DFT results

At the DFT-r2SCAN level, PdAu₄In₂ in Cmmm, #65 shows a volume of 19.3 Å³/atom.
According to DFT-r2SCAN, Ba₂Ag₂Sn in C2/c, #15 has a volume of 31.0 Å³/atom.
At the r2SCAN+U level, CuNi₂SeO₆ in P1, #1 shows a volume of 9.8 Å³/atom.
At the DFT-r2SCAN level, ScZrAs₂ in R3̄m, #166 shows a volume of 20.3 Å³/atom.
At the DFT-r2SCAN level, Rh4Pd2In2C in P4/mmm shows a volume of 14.6 Å³/atom.
When Ba3Ti3O6(BO3)2 (P-62m) is measured, the volume is 13.03 Å³/atom (diffraction). At the DFT-r2SCAN level, Ba₃Ti₃O₆(BO₃)₂ in P31m, #157 shows a volume of 12.9 Å³/atom.
At the DFT-r2SCAN level, Hf3SnO8 in P1 (no spin) shows a volume of 11.7 Å³/atom.
According to DFT-r2SCAN, KSn₂ in P3̄m1, #164 has a volume of 36.7 Å³/atom.
According to DFT-r2SCAN, Sr₆RhPt in P3̄1c, #163 has a volume of 41.7 Å³/atom.
As measured, BaNb2O6 (P21/c) has a volume of 13.86 Å³/atom (diffraction). According to DFT-r2SCAN, barium metaniobate (BaNb₂O₆) in Pmma, #51 has a volume of 14.1 Å³/atom.
At the DFT-r2SCAN level, Sr2CaAlO4F in Fmmm shows a volume of 13.4 Å³/atom.
At the r2SCAN+U level, HfV₂O₆ in Pbcn, #60 shows a volume of 10.2 Å³/atom.
At the DFT-r2SCAN level, Ag₂SiSe₃ in P2₁/c, #14 shows a volume of 24.4 Å³/atom.
Experiment gives CdSe (P63mc) a volume of 28.05 Å³/atom (diffraction). At the HSE06+D3 level, cadmium selenide (CdSe) in P3₂21, #154 shows a volume of 23.6 Å³/atom.
According to r2SCAN+U, Mn2V3O8 in C2/m has a volume of 11.0 Å³/atom.
According to DFT-HSE06, ordered Ga₀.₅Al₀.₅Sb in R3m, #160 has a volume of 29.1 Å³/atom.